Computed values

Cd2LiGe in F-43m; DFT (r2SCAN); calculated density 6.482 g/cm^3
SrCdNF in R3m; DFT-PBEsol; calculated density 5.573 g/cm^3; ⟨dNN⟩ 2.354 Å; a-axis lattice constant 3.705 Å; cell parameter along the c axis 17.52 Å; avg. NN distance at the Cd site (3 neighbors) 2.277 Å
NbCu3S2O2 in Cmm2; DFT (r2SCAN); calculated density 4.160 g/cm^3; ⟨dNN⟩ 2.104 Å; a-axis lattice constant 7.294 Å; lattice constant b 7.807 Å; cell parameter along the c axis 5.323 Å; avg. NN distance at the O site (4 neighbors) 2.144 Å
Zn2Mg2S3Se in Pm; DFT-PBE; calculated density 3.272 g/cm^3; ⟨dNN⟩ 2.413 Å; a-axis lattice constant 6.529 Å; lattice constant b 3.989 Å; cell parameter along the c axis 6.908 Å; angle β between the conventional lattice vectors a and c 90.03 degrees
Sn4SSeTe2 in Pm; rev-vdW-DF2; calculated density 5.986 g/cm^3; ⟨dNN⟩ 2.838 Å; a-axis lattice constant 4.627 Å; lattice constant b 4.284 Å; cell parameter along the c axis 11.77 Å; angle β between the conventional lattice vectors a and c 90.29 degrees
TaN (tantalum nitride) in P6_3/mmc; DFT-PBE; calculated density 14.84 g/cm^3; ⟨dNN⟩ 2.242 Å; a-axis lattice constant 2.918 Å; cell parameter along the c axis 5.913 Å; avg. NN distance at the Ta site (6 neighbors) 2.242 Å [experiment: a = 3.048, c = 4.918 Å (diffraction); TaN (phase not stated): density = 13.8 g/cm³ (given as specific gravity)]
IrS2 (iridium sulfide) in P4_2/mnm; DFT-PBE; calculated density 7.925 g/cm^3; ⟨dNN⟩ 2.344 Å; a-axis lattice constant 5.373 Å; cell parameter along the c axis 3.721 Å; avg. NN distance at the S site (3 neighbors) 2.356 Å [experiment: IrS2 (Pnma): density = 8.43 g/cm³ (298 K)]
rutile GeO2 in P42/mnm; DFT-PBEsol; calculated density 6.144 g/cm^3; ⟨dNN⟩ 1.885 Å; a-axis lattice constant 4.426 Å; cell parameter along the c axis 2.887 Å; shortest Ge–X distance (X any atom) 1.885 Å [experiment: density = 6.239 g/cm³ (tetragonal, 298 K), a = 4.396 Å (298 K, X-ray powder diffraction)]
B2 MnNi in Pm-3m; DFT-PBEsol; calculated density 8.211 g/cm^3; ⟨dNN⟩ 2.462 Å; a-axis lattice constant 2.843 Å; avg. NN distance at the Ni site (8 neighbors) 2.462 Å [experiment: a = 2.97 Å (β, cubic, powder, precipitate isolated from aged Fe-Ni-Mn martensite, X-ray diffraction)]
Ga2NP in P-6m2; PBE+D3(BJ); calculated density 3.919 g/cm^3; ⟨dNN⟩ 2.091 Å; a-axis lattice constant 3.622 Å; cell parameter along the c axis 6.879 Å; avg. NN distance at the Ga site (3 neighbors) 2.091 Å
CdSiBi2 in P-4m2; DFT (LDA); calculated density 8.827 g/cm^3; ⟨dNN⟩ 2.912 Å; a-axis lattice constant 4.315 Å; cell parameter along the c axis 5.641 Å; avg. NN distance at the Si site (8 neighbors) 2.982 Å
In3BP2As2 in Pm; DFT-PBEsol; calculated density 5.163 g/cm^3; ⟨dNN⟩ 2.319 Å; a-axis lattice constant 6.926 Å; lattice constant b 3.991 Å; cell parameter along the c axis 7.004 Å; angle β between the conventional lattice vectors a and c 109.6 degrees